First-principles data

formula & space group & case & functional & remark & result & experiment \\
\hline
ReS₂Se₂W & P3m1, No. 156 & - & PBE+D3(BJ) & - & mass per unit volume 8.880 g/cm3; average nearest-neighbor distance 2.451 Å; unit-cell edge length a 3.224 Å; c-axis lattice parameter 24.60 Å; mean distance between the tungsten site and the 6 closest atoms 2.500 Å & - \\
Fe₃Co₄Ni intermetallic & Amm2, No. 38 & - & DFT (LDA) & - & D(E) averaged from about 0.2 eV below to about 0.2 eV above EF 1.108 states/eV per atom; spin polarisation in the vicinity of the Fermi level -41.37 %; largest on-site spin moment 2.350 μ_B & - \\
BaPbZr₂O₆ (barium lead zirconium oxide) & Pmm2, No. 25 & +3% uniaxial strain along [001] & vdW-DF & - & atomic volume 15.8 Å³/atom & - \\
barium chloride & Pnma, No. 62 & -2.4% biaxial strain in the (001) plane & HSE06@PBE & - & theoretical bandgap energy 6.12 eV & - \\
ordered Zr₀.₅Ti₀.₅SnO₄ & I4̄, No. 82 & - & SevenNet-0 (machine-learned potential) & - & heat of formation -2.35 eV atom⁻¹ & - \\
GST124 & I4̄m2, No. 119 & at 2 GPa & DFT-PBE & - & unit-cell edge length a 6.023 Å; c-axis lattice parameter 11.86 Å; mass per unit volume 6.379 g/cm3; average nearest-neighbor distance 2.969 Å; smallest first-neighbour distance of antimony 3.012 Å; distance from antimony to the furthest atom in its first coordination sphere 3.055 Å & GeSb2Te4 (stable, layered, R-3m) at ambient pressure: density = 6.467 g/cm³ (calculated from lattice parameters) \\
NbCr2CN2 & P3m1 & - & DFT-r2SCAN & - & heat of formation -0.43 eV atom⁻¹ & - \\
SrLi2Si2 & I4/mmm & - & DFT-r2SCAN & - & atomic volume 21.4 Å³/atom & - \\
Ni₄Ag₃In₃ intermetallic & P2/m, No. 10 & +0.75% biaxial strain in the (100) plane & MACE-MPA-0 (machine-learned potential) & - & strain-induced change in total energy 1.011 meV atom⁻¹; average in-plane normal stress (+ tensile, − compressive) 1.227 GPa & - \\
perovskite NO₂SrTa & I4/mcm, No. 140 & - & DFT-r2SCAN & - & electron effective mass 0.48 m_e & - \\
orthorhombic PtSi & Pnma & +1% uniaxial strain along [100] & MACE-MPA-0 (machine-learned potential) & - & atomic volume 15.2 Å³/atom & unstrained PtSi (Pnma): volume = 14.95 Å³/atom (diffraction) \\
ScTaV₄ intermetallic & F4̄3m, No. 216 & - & rSCAN & doubtful: it includes the strain energy of another functional's geometry & heat of formation 0.14 eV atom⁻¹ & - \\
anatase-type tin dioxide & - & +2.4% biaxial strain in the (001) plane & PET-OMat-S (machine-learned potential) & - & strain-induced change in total energy 10.27 meV atom⁻¹; average in-plane normal stress (+ tensile, − compressive) 4.715 GPa & - \\
calcite-type scandium borate & - & - & DFT-PBEsol & - & G_Hill 80.70 GPa; E_Hill 209.4 GPa; elastic stiffness constant C11 339.3 GPa; elastic stiffness constant C12 136.8 GPa; elastic stiffness constant C13 113.3 GPa & - \\
LiAgH₂ (lithium silver hydride) & Pmn2₁, No. 31 & - & DFT-PBE & - & mass per unit volume 4.556 g/cm3; average nearest-neighbor distance 1.864 Å; unit-cell edge length a 3.154 Å; b-axis lattice constant 5.363 Å; c-axis lattice parameter 5.035 Å; average distance from the H site to its first coordination shell 1.872 Å & - \\
germanium selenide & - & 2D sheet & HSE06@PBE & - & theoretical smallest direct gap 1.525 eV & - \\
Ag₂Ge₂O₃ & R3̄m, No. 166 & at 1.5 GPa & PET-OMAD-S (machine-learned potential) & without LO-TO splitting & highest optical phonon frequency at Γ 675 cm⁻¹ & - \\
GaAlN2 & R3m & +2.25% shear strain between [11-20] and [1-100] & SevenNet-0 (machine-learned potential) & - & lowest zone-centre optic mode frequency (negative when imaginary) 177.1 cm⁻¹ & - \\
AuCuIn₂O₄ (gold copper indium oxide) & C2/m, No. 12 & -2.4% uniaxial strain along [100], other dimensions held & DFT-PBEsol & - & electron effective mass 0.63 m_e & - \\
ordered Hf₀.₅Zr₀.₅O₂ & P2₁/m, No. 11 & - & DFT-PBE & doubtful & hole effective mass (harmonic mean over directions) 1.191 m_e & - \\
Rb2YTe2F & Cmmm & - & MS2 & doubtful & electron effective mass 0.36 m_e & - \\
ferrous chloride & R3̄m, No. 166 & +0.75% biaxial strain in the (0001) plane & rev-vdW-DF2 & - & D(E) averaged from about 0.2 eV below to about 0.2 eV above EF 0.838 states/eV per atom; average Fermi velocity 1.437 10⁵ m/s; spin polarisation in the vicinity of the Fermi level -100 %; largest on-site spin moment 3.502 μ_B; strain-induced change in total energy 0.483 meV atom⁻¹; average in-plane normal stress (+ tensile, − compressive) 0.648 GPa & unstrained FeCl2 (hexagonal, R-3m): ordered moment = 4.4 μB (for Fe, neutron diffraction) \\
YAlB2N4 & P3m1 & - & DFT-PBEsol & - & mass per unit volume 4.222 g/cm3; average nearest-neighbor distance 1.714 Å; unit-cell edge length a 2.945 Å; c-axis lattice parameter 20.27 Å; mean distance between the yttrium site and the 4 closest atoms 2.120 Å & - \\
ordered In₀.₅Ga₀.₂₅Al₀.₂₅P & Fmm2, No. 42 & - & HSE06@PBE & - & theoretical smallest direct gap 1.975 eV & - \\
ZrHf3O8 & Pmm2 & - & DFT-PBEsol & - & mass per unit volume 5.090 g/cm3; average nearest-neighbor distance 1.977 Å; unit-cell edge length a 3.977 Å; b-axis lattice constant 6.434 Å; c-axis lattice parameter 9.623 Å; mean distance between the hafnium site and the 5 closest atoms 2.017 Å & - \\
AgNiIn₂ intermetallic & Pmm2, No. 25 & at 16 GPa & DFT-PBEsol & - & D(E) averaged from about 0.2 eV below to about 0.2 eV above EF 0.356 states/eV per atom; average Fermi velocity 7.631 10⁵ m/s & - \\
ordered Cd₀.₅Hg₀.₅Se₀.₂₅S₀.₂₅Te₀.₅ & Pmm2, No. 25 & - & DFT-PBEsol & - & distance from selenium to the furthest atom in its first coordination sphere 2.700 Å & - \\
Mn₃Fe₃Sn₂ intermetallic & P6̄m2, No. 187 & +1% biaxial strain in the (0001) plane & SevenNet-l3i5 (machine-learned potential) & - & atomic volume 13.9 Å³/atom & - \\
ordered SnS₁.₅Se₀.₅ & - & 2D sheet, +1.5% uniaxial strain along a shortest lattice vector & DFT-HSE06 & - & theoretical smallest direct gap 1.801 eV & - \\
Cd2Os2O7 & Fd-3m & -1% uniaxial strain along [111] & DFT-PBEsol & - & D(E) averaged from about 0.4 eV below to about 0.4 eV above EF 0.556 states/eV per atom; strain-induced change in total energy 1.031 meV atom⁻¹; uniaxial stress (tension positive) -2.515 GPa & - \\
ordered Sn₀.₅Ge₀.₅ & Pmma, No. 51 & +1.6% uniaxial strain along [100], other dimensions held & DFT-PBEsol & - & theoretical bandgap energy 0.00 eV & - \\
ordered NbW₀.₅Mo₀.₅S₄ & Pmm2, No. 25 & +3% biaxial strain in the (010) plane & DFT (LDA) & - & D(E) averaged from about 0.4 eV below to about 0.4 eV above EF 0.399 states/eV per atom & - \\